Q: What does DFT-PBEsol give for Al₃BP₃Sb in #25?
A: The mean atomic volume is 19.8 Å^3/atom.

Q: What does SevenNet-0+D3(BJ) (machine-learned potential) give for AgAuBr2Cl2 in P-1?
A: The GH is 3.11 GPa, the Young's modulus E in the Hill approximation is 8.52 GPa, the maximum zone-centre vibrational frequency of the computational cell is 300.8 cm-1, the formation energy referenced to the C2/c phases of AgAuCl₄ and AgAuBr₄ is -1.690 meV per atom and the Hill-averaged Poisson ratio is 0.370.

Task: estimate the DFT-HSE06 result for CrFe₅Ir₂N₂ in #139 (remark: doubtful).
Answer: maximum atom-resolved spin moment 3.184 μ_B

Task: estimate the PET-OMat-S (machine-learned potential) result for Co₃NiCu₂In₂ in #69.
Answer: mean atomic volume 13.4 Å^3/atom

Task: estimate the rSCAN result for Nb₂W₂TiC₅ in #156.
Answer: electronic density of states near the Fermi level (within about 0.2 eV) 0.455 states/eV per atom

Q: What does PBEsol+SOC give for V₆AlSn in #200?
A: The electronic density of states near the Fermi level (within about 0.2 eV) is 1.788 states/eV per atom.

Q: What does DFT-PBEsol give for La₂Sr₂S₃OCl₂ in #6?
A: The mean atomic volume is 35.8 Å^3/atom.

Task: estimate the PET-OMAD-S (machine-learned potential) result for TiO₂ in #227.
Answer: mean atomic volume 24.1 Å^3/atom
Measurements on TiO2 (P42/mnm) find a volume of 10.39 Å³/atom (diffraction).

Q: What does DFT-r2SCAN give for Zr₂BiSb in #160 (-0.75% uniaxial strain along [0001])?
A: The unit-cell edge length a is 4.101 Å, the c lattice constant is 21.24 Å, the theoretical density is 8.265 g/cc, the mean distance to the closest neighbouring atom is 2.907 Å, the shortest Zr–neighbor distance in the first coordination shell is 2.858 Å and the longest center-to-vertex distance in the Zr coordination polyhedron is 3.062 Å.

Q: What does DFT-r2SCAN give for SiO₂ in #4 (at 4 GPa) (remark: without LO-TO splitting)?
A: The highest phonon wavenumber at q = 0 (without LO–TO splitting) is 1277 cm-1.
Experimentally, SiO2 (P42/mnm) at ambient pressure has a highest zone-centre phonon of 966.2 cm⁻¹ (Raman).

Q: What does PET-OMat-S (machine-learned potential) give for IrPt₂Ag in #47 (on the lattice of IrPt2Cu)?
A: The lowest optical phonon frequency at Γ (imaginary shown as negative) is 105.8 cm-1.

Task: estimate the MACE-MPA-0 (machine-learned potential) result for MgZr3N in Pmmm (at 4 GPa).
Answer: mean atomic volume 18.4 Å^3/atom